Computed values

tetragonal hafnium cobalt germanide (HfCo4Ge3) (space group I4/mmm); DFT-PBEsol; magnetization M: 0.2 μ_B/atom
tetragonal Np2Ni2In intermetallic (space group P4/mbm), uniaxial strain ε = +1.2% along [110]; DFT-r2SCAN (remark: not the ground state); magnetization M: 1.5 μ_B/atom
hexagonal Nb3Co2Al3 intermetallic (space group P-62m); DFT-r2SCAN; magnetization M: 0.3 μ_B/atom
cubic HfFe2 intermetallic (space group Fd-3m), parallel spins; DFT (LDA); magnetization M: 0.9 μ_B/atom [observed: HfFe2 (Fd-3m): net moment = 1.12 μB/atom (at 4.2 K)]
monoclinic Au2 Co2 O6 Te1 (space group C2/m); DFT-HSE06; magnetization M: 0.5 μ_B/atom
trigonal cesium lithium chromium hydride (Cs2LiCrH6) (space group P-3m1); PBEsol+SOC; magnetization M: 0.3 μ_B/atom
rhombohedral Fe2ZnSn4 intermetallic (space group R-3m); AM05 (remark: not the ground state); magnetization M: 0.5 μ_B/atom
cubic RuPtAgAl intermetallic (space group F-43m); HSEsol; magnetization M: 0.5 μ_B/atom
dhcp Co (space group P63/mmc), spins ferromagnetic; DFT (LDA); magnetization M: 1.6 μ_B/atom [observed: Co (α): saturation moment per atom = 1.71 μB]
Rh2MnGa (space group Fm-3m), on the lattice of Co2MnGa; DFT-PBEsol; magnetization M: 1.0 μ_B/atom
BaNi4O7 (space group P63/m), on the lattice of BaFe4O7; DFT-HSE06 (remark: doubtful); magnetization M: 0.3 μ_B/atom
hexagonal Co3Pd intermetallic (space group P-6m2), fixed Co3Ni cell; WC; magnetization M: 1.3 μ_B/atom
trigonal titanium rhenium sulfide (TiReS4) (space group P-3m1); DFT-PBEsol; magnetization M: 0.0 μ_B/atom
CrNiF6 (space group R-3), -3% biaxial strain in the (0001) plane; GAM; magnetization M: 0.0 μ_B/atom
monoclinic Hf1 S8 Ti1 V1 Zr1 (space group P2/m); rev-vdW-DF2; magnetization M: 0.1 μ_B/atom
orthorhombic Mo1 S8 Ta1 V1 Zr1 (space group Pmm2); rVV10; magnetization M: 0.1 μ_B/atom
Fe6OF11 (space group Amm2); DFT-r2SCAN; magnetization M: 0.0 μ_B/atom
trigonal PdNi2 intermetallic (space group P-3m1), +1.5% (0001) biaxial strain; DFT-PBEsol (remark: doubtful); magnetization M: 0.6 μ_B/atom
tetragonal sodium nickel oxide (Na3NiO2) (space group P42/mnm); DFT-HSE06; magnetization M: 0.2 μ_B/atom
KYCoCl6 (space group P312); DFT (LDA); magnetization M: 0.3 μ_B/atom
trigonal RuIrCo intermetallic (space group P3m1); DFT (LDA); magnetization M: 0.4 μ_B/atom
trigonal vanadium tin platinum telluride (VSn2Pt2Te10) (space group P-3m1); rev-vdW-DF2; magnetization M: 0.1 μ_B/atom
tetragonal cesium nickel fluoride (Cs2NiF4) (space group I4/mmm); r2SCAN+rVV10; magnetization M: 0.0 μ_B/atom
orthorhombic iron aluminum germanide (Fe14AlGe) (space group Cmmm); HSE12; magnetization M: 2.4 μ_B/atom